Calculations on GaInAsSb (R3m) (+3.6% biaxial strain in the (0001) plane) with GGA-PBE yield a calculated bandgap of 0.00 eV. With PBE0, we obtain for the tin zinc oxide SnZnO₂ (P4mm) a calculated bandgap of 3.10 eV. With GW (G₀W₀@PBE), we obtain for WMoSSe3 (P3m1) (-2.25% biaxial strain in the (0001) plane) a calculated bandgap of 1.20 eV. Calculations on HfSiC₂ (R3m) (at 9 GPa) with GGA-PBEsol yield a calculated bandgap of 1.14 eV. Calculations on Sn₃Ge₄Si₃ (Cm) with DFT-LDA yield a calculated bandgap of 0.00 eV. With GGA-PBEsol, we obtain for Sn2GeSi3N8 (Pm) a calculated bandgap of 1.98 eV. With TPSS, we obtain for TaNbC2 (P-6m2) a calculated bandgap of 0.00 eV. Calculations on Si₄Ge₃C (P4̄3m) (+3% biaxial strain in the (111) plane, other dimensions held) with GGA-PBEsol yield a calculated bandgap of 0.00 eV. Calculations on the magnesium zinc sulfide MgZn₅S₆ (Cm) with HSE06@PBE yield a calculated bandgap of 3.32 eV. Calculations on PtSSe (Cm) with rev-vdW-DF2 yield a calculated bandgap of 0.00 eV. Calculations on t-ZrO₂ (-2.4% biaxial strain in the (001) plane) with LAK yield a calculated bandgap of 4.90 eV. When unstrained ZrO2 (tetragonal, P42/nmc) is measured, the band gap is 5.8 eV. Calculations on the Ni-Cu-Al compound Ni₂Cu₂Al (I4/mmm) with GGA-PBE yield a calculated bandgap of 0.00 eV. With GGA-PBE, we obtain for the scandium indium oxide ScInO₃ (R3c) (+1% biaxial strain in the (10-10) plane) a calculated bandgap of 2.86 eV. With HSE06@PBE, we obtain for MgZnO2 (R-3m) (+1.6% biaxial strain in the (0001) plane) a calculated bandgap of 4.32 eV. In experiments on Mg0.5Zn0.5O (alloy), the band gap is 4.5 eV (film). Calculations on InGa3Te4 (P3m1) with rev-vdW-DF2 yield a calculated bandgap of 0.00 eV. With HSE06@PBE, we obtain for 1T-SnSe2 (P-3m1) (+0.5% uniaxial strain along [11-20]) a calculated bandgap of 0.90 eV. Experimentally, unstrained SnSe2 (P-3m1) has a band gap of 1.0 eV. With HSE06@PBE, we obtain for InPO₃ (R3m) a calculated bandgap of 1.95 eV. Calculations on the indium scandium aluminum oxide InScAl₂O₆ (Imm2) with HSE yield a calculated bandgap of 4.12 eV. Calculations on the Lu-Ni-Ga compound Lu₃NiGa₅ (P6̄2m) (+0.5% uniaxial strain along [0001]) with GGA-PBE yield a calculated bandgap of 0.00 eV. With DFT-LDA, we obtain for YBa2TaO6 (P4/mmm) (at 12 GPa) (remark: doubtful: the gap is so narrow that the bands may be crossed or inverted) a calculated bandgap of 0.04 eV. Measurements on YBa2TaO6 (Fm-3m) at ambient pressure find a band gap of 4.6 eV (powder, diffuse reflectance). Calculations on SnCs₂Br₃I₃ (Fmm2) with HSE06@PBE yield a calculated bandgap of 1.07 eV. In experiments on SnCs2Br3I3 (cubic, Fm-3m), the band gap is 1.43 eV. Calculations on CrCS (Pmn2₁) (+1.6% biaxial strain in the (001) plane) with SCAN yield a calculated bandgap of 0.00 eV. With GGA-PBE, we obtain for tetragonal BeSO₄ (at 6 GPa) a calculated bandgap of 7.25 eV. With HSE, we obtain for the magnesium zinc oxide Mg₃ZnO₄ (C2/m) (C2/m order with 42% unlike pairs) a calculated bandgap of 4.81 eV. Calculations on Mo4S3Se3Te2 (P3m1) (+2.4% biaxial strain in the (0001) plane) with r²SCAN yield a calculated bandgap of 0.00 eV. With GGA-PBE, we obtain for RuCuAl2 (Cmme) (+2.4% uniaxial strain along [100]) a calculated bandgap of 0.00 eV. With GGA-PBEsol, we obtain for GaAlNAs (Cm) a calculated bandgap of 0.00 eV. Calculations on Ru2SnSi (P-6m2) with DFT-LDA yield a calculated bandgap of 0.00 eV. Calculations on a two-dimensional structure of TiHfS₂Se₂ (-0.8% biaxial strain in its plane) with revTPSS (remark: doubtful: the gap is so narrow that the bands may be crossed or inverted) yield a calculated bandgap of 0.13 eV. With PBE0, we obtain for TiSi₂GeO₈ (P1̄) (at 16 GPa) a calculated bandgap of 4.35 eV. Calculations on the Fe-Co-Pd compound Fe₇Co₄Pd₃ (P4/mmm) with GGA-PBE yield a calculated bandgap of 0.00 eV. With GGA-PBEsol, we obtain for Fe4Co3Ni (Cmmm) (+3% shear strain between [100] and [010]) a calculated bandgap of 0.00 eV.